Simulation summary

With PBE, we obtain for a 2D form of TiHf2S6 (C2/m) (1 layer thick) an electron affinity χ of 5.68 eV.

Calculations on the neutral gallium vacancy (V_Ga) (site 1 of 3) in Ga3In5Se5S3 (P1) (supercell of 32 atoms) with PBE+D4 (remark: doubtful) yield a total spin magnetic moment of the cell of 0.431 μ_B and a largest single-site spin moment (m_max) of 0.050 μ_B.

With r²SCAN, we obtain for the NaNO2(1 1 0) surface (Imm2) (t_film = 15.2 Å) an average nearest-neighbor distance of 1.549 Å, a height difference between the highest and lowest nuclei in the film of 12.72 Å and a minimum nearest-neighbour distance of 1.257 Å.

With LDA, we obtain for the neutral niobium vacancy (V_Nb) in ferroelectric NbLiO3 (R3c) (supercell of 40 atoms) a total spin magnetic moment of the cell of 5 μ_B and a largest single-site spin moment (m_max) of 0.999 μ_B.

Calculations on Ni3Co2Fe3 (P-4m2) with SCAN (remark: doubtful: it includes the strain energy of another functional's geometry) yield an enthalpy of formation of -0.10 eV per atom.

Calculations on S substituting for P (site 2 of 5) in a sheet of Ge5SiAsP5 (10% S) with PBE (remark: doubtful) yield a vacuum work function of 4.16 eV.

With PBE, we obtain for GeSi7 (R3) a DOS near EF (about ±0.4 eV) of 0.125 states/eV per atom.

With PBE, we obtain for the M'-TaYO4(0 1 0) surface (P2/c) (t_film = 5.5 Å) an electron affinity χ of 2.88 eV.

With PBEsol, we obtain for Ge2ZrTiO8 (P2/m) a Ge–neighbour distance averaged over the 6 closest atoms of 1.925 Å.

With PBEsol, we obtain for HgZnS2 (Cm) an enthalpy of formation of -0.55 eV per atom.

Calculations on the (11-20) surface of ferroelectric LiTaO3 (R3c) (10.3 Å film) with RPBE yield an electron affinity χ of 3.03 eV.

With PBE, we obtain for the neutral lead vacancy (V_Pb) in NbScPb2O6 (Amm2) (relative to the pure elements, supercell of 30 atoms) (remark: doubtful: it includes the strain energy of another functional's geometry) an E_f of 3.99 eV.

Calculations on NbTaTiC3 (I4mm) with PBEsol yield a lattice parameter a of 3.115 Å, a c lattice constant of 13.19 Å, a D_calc of 9.283 g/cm³, an average nearest-neighbor distance of 2.163 Å and a minimum nearest-neighbour distance of 2.155 Å.

With PBEsol, we obtain for substitutional aluminum on the silicon site (Al_Si) in Ge2SiC (P-4m2) (site fraction 1/8) a DOS near EF (about ±0.4 eV) of 0.174 states/eV per atom.

With PBEsol, we obtain for CaPd3O4 (Pm-3n) a lattice parameter a of 5.728 Å. In the lab, CaPd3O4 (Pm-3n) shows a = 5.747 Å (cubic NaPt3O4 type, powder, diffraction).

With PBE+D3(BJ), we obtain for a 2D form of stage-2 LiC12 (1 layer thick) a calculated electronic band gap of 0.00 eV. In experiments on bulk LiC12 (P6/mmm), the band gap is 0 eV (a metal, no gap).